Simulation summary

pyrite-type RuSe2 / r²SCAN / a: 5.971 Å; vs measured: a = 5.92 Å (C2 (pyrite type))
Cu3Au-type MnPt3 / GGA-PBEsol / a: 3.869 Å / mass density: 18.36 g/cm^3 / nearest-neighbor distance averaged over all atoms: 2.736 Å / minimum interatomic distance: 2.736 Å; vs measured: a = 3.89 Å (Cu3Au type, X-ray diffraction)
Pd2Ni3 [I4/mmm] / GGA-PBE / a: 2.675 Å / cell parameter along the c axis: 17.83 Å / mass density: 10.12 g/cm^3 / nearest-neighbor distance averaged over all atoms: 2.528 Å / minimum interatomic distance: 2.458 Å
CdMnTe2 [P-3m1] / DFT-LDA / a: 4.060 Å / cell parameter along the c axis: 6.691 Å / mass density: 7.346 g/cm^3 / nearest-neighbor distance averaged over all atoms: 2.831 Å / minimum interatomic distance: 2.779 Å
Au2S [Pn-3m] / GGA-PBE / a: 5.325 Å; vs measured: a = 5.021 Å (diffraction)
VMoSTe3 [P3m1] / rVV10 / a: 3.515 Å / cell parameter along the c axis: 13.61 Å
Hf2ZrSe6 [P-3m1], In at the Zr position, 1 in 4 / PBE+D3(BJ) / a: 3.736 Å / cell parameter along the c axis: 18.02 Å / average distance from the dopant site to its 6 nearest neighbors: 2.744 Å / ΔV_atom/V_atom: -0.302 %
Mg2GaAl3O8 [P1], Si substituting for Al (site 3 of 3), 1 in 6 / r²SCAN / a: 3.099 Å / lattice parameter b: 5.366 Å / cell parameter along the c axis: 8.699 Å / average distance from the dopant site to its 6 nearest neighbors: 1.901 Å / ΔV_atom/V_atom: 1.298 %